Crystal  Symmetry  Functional  Calculated band gap [eV]  lab value
orthorhombic LaYO$_3$  Ibca  HSE06  5.24  -
Ca5Ge3F  I4/mcm  HSE06  0.00  -
monoclinic GeSeS  P2$_1$/c  HSE06  2.61  -
orthorhombic CdAlSbS  Pmn2$_1$  DD-RSH-CAM with spin-orbit coupling  1.57  -
wurtz-stannite Cu$_2$MnSiS$_4$  -  TASK  2.27  -
rhombohedral In$_3$SnO$_6$  R-3  HSE06  0.00  -
AgZn2GaO4  I-42m  r2SCAN  0.46  -
cubic Th$_3$In  Pm-3m  r2SCAN  0.00  -
RhBO3  R-3c  HSE06  3.17  -
trigonal Ga$_4$Al$_2$O$_9$  P-3c1  HSE06  5.56  -
RbTlGeS3  C2/m  G0W0 with spin-orbit coupling  3.23  -
monoclinic Cd$_3$Ni$_3$(AsO$_4$)$_4$  P2$_1$/c  r²SCAN+U  2.40  -
monoclinic BaSF  C2/m  HSE06  3.65  band gap 2.7 eV (optical reflectance)
Bi3AsSe3  P21/m  HSE06  0.85  -
tetragonal Tl$_2$MgCl$_4$  I4/mmm  r2SCAN  4.25  -
triclinic RuMo$_2$Se$_4$  P1  HSE06  0.84  RuMo2Se4 (Chevrel phase, R-3): band gap 1.3 eV